Calculated properties

formula	symmetry	theory	remark	ΔHf [eV per atom]	experiment
Sr2PbO4-type Cd2SnO4	-	RPBE	-	-1.21	-
Pb2FeBiO6	P4/mmm	RPBE	-	-0.87	-
TaWMo	I4mm	PET-OMat-S (machine-learned potential)	-	-0.14	-
WC-type HfN	-	PET-OMAD-S (machine-learned potential)	-	-1.59	HfN (B1, Fm-3m): formation enthalpy = -88.2 kcal/mol (298 K)
ZrSnS4	P2/m	LDA	doubtful: it includes the strain energy of another functional's geometry	-1.03	-
Ta4Nb2N3	C2/m	LDA	doubtful: it includes the strain energy of another functional's geometry	-1.22	-
Hf2ZrNbO8	Amm2	SevenNet-l3i5 (machine-learned potential)	-	-3.13	-
TiMo	Pm-3m	PET-OMat-S (machine-learned potential)	-	-0.03	-
cotunnite-type SnCl2	Pnma	PET-MAD-S 1.6 (machine-learned potential)	doubtful: it includes the strain energy of another functional's geometry	-1.15	formation enthalpy = -325.1 kJ/mol (298 K, tabulated standard enthalpy of formation)
Tl6AsSbO6	Cm	r²SCAN+rVV10	doubtful: it includes the strain energy of another functional's geometry	-0.94	-
InAuH2O4	Pm	PBE	-	-0.76	-
VPtNi	Imm2	LDA	-	-0.47	-